DFT results

Y₃Fe₅O₁₂ garnet / r2SCAN+D4 / lattice constant a: 12.324 Å; vs measured: a = 12.376 Å (garnet, 0 K)
CrB-type PrNi / vdW-DF-cx / lattice constant a: 3.803 Å / lattice constant b: 10.513 Å / lattice constant c: 4.281 Å; vs measured: a = 3.831, b = 10.543, c = 4.369 Å (diffraction, on the paper's own axes)
Cr2AlC MAX phase in P63/mmc / r2SCANh / lattice constant a: 2.858 Å / lattice constant c: 12.903 Å; vs measured: a = 2.86, c = 12.8 Å
Ag2MoI4O14 in C2/c / r2SCAN+D4 / theoretical least direct gap: 2.21 eV
NaCl-type KH / PET-OMATPES (a learned potential that was trained on r2SCAN), at its own relaxed structure and not DFT's / energy of formation: -0.34 eV/atom; vs measured: formation enthalpy -57.7 kJ/mol (powder, tabulated standard enthalpy of formation)
Mo3 Ni2 O8 in P6₃mc, hexagonal / r2SCAN / theoretical band gap: 1.35 eV; vs measured: band gap 1.7 eV (polar hexagonal A2Mo3O8 (kamiokite type), single crystal, optical transmittance)
CaGeO3 perovskite in Pnma / rev-vdW-DF2 / theoretical least direct gap: 2.36 eV
dwornikite (NiSO₄·H₂O) / MS2 / volume: 9.6 Å³/atom; vs measured: volume 9.50 Å³/atom (193 K, diffraction)